DFT results

ilmenite-type sodium metabismuthate | MS2 | ΔEf -1.2 eV per atom
magnesium dibromide (P-3m1, no. 164) | r²SCAN+D4 | cell volume per atom 27 Å3/atom
intermetallic LaV2Al20 (Fd-3m, no. 227) | PBE0 | total magnetic moment per atom 0.0 Bohr magnetons per atom
dineodymium tritelluride (Pnma, no. 62), on the r2SCAN+rVV10 structure | mTASK (remark: 4f levels left out) | calculated band gap 0.7 eV; vs experimental value: Nd2Te3 (phase not stated): band gap = 0.8 eV
lutetium monosilicide (Cmcm, no. 63) | LAK | cell volume per atom 20 Å3/atom
ferroelectric LiNbO3 (R3c) | revPBE+D3 | calculated band gap 3.6 eV; vs experimental value: optical gap = 3.8 eV (optical absorption)
K (Im-3m) | PBE+D3 | polycrystalline shear modulus G 1.51 GPa | E_iso 4.05 GPa | Poisson's ratio of a randomly oriented polycrystal 0.339 | elastic stiffness c11 4.8 GPa | elastic stiffness c12 3.9 GPa | elastic stiffness c13 3.9 GPa; vs experimental value: shear modulus = 1.3 GPa (bcc), Young's modulus = 3.53 GPa (bcc, 90 K), Poisson's ratio = 0.35 (bcc), C11 = 3.7 GPa (300 K), C12 = 3.14 GPa (cubic, single crystal, 295 K)
barium manganese trioxide (P63mc, no. 186) | r²SCANh | spin moment of manganese 2.49 Bohr magnetons; vs experimental value: BaMnO3 (P63/mmc): ordered moment = 1.31 μB (for Mn, 1.7 K, neutron powder diffraction)
Mn15Si26 (I-42d) | revPBE | spin moment of manganese 0.15 Bohr magnetons
zinc blende cadmium(II) telluride | rVV10 | polycrystalline shear modulus G 11.9 GPa | E_iso 32.3 GPa | Poisson's ratio of a randomly oriented polycrystal 0.353 | elastic stiffness c11 46.1 GPa | elastic stiffness c12 32.1 GPa | elastic stiffness c13 32.1 GPa; vs experimental value: shear modulus = 13.9 GPa (polycrystal), Young's modulus = 37 GPa (zincblende), Poisson's ratio = 0.4, C11 = 53.8 GPa (zinc blende, 298 K), C12 = 37.4 GPa (zinc blende, 298 K)
hexagonal holmium manganite (P63cm, no. 185) | vdW-DF3-opt2 | cell volume per atom 12 Å3/atom; vs experimental value: volume = 12.43 Å³/atom (diffraction)
millerite (NiS) (R3m) | r²SCAN+rVV10 | cell volume per atom 13 Å3/atom; vs experimental value: volume = 13.96 Å³/atom (diffraction)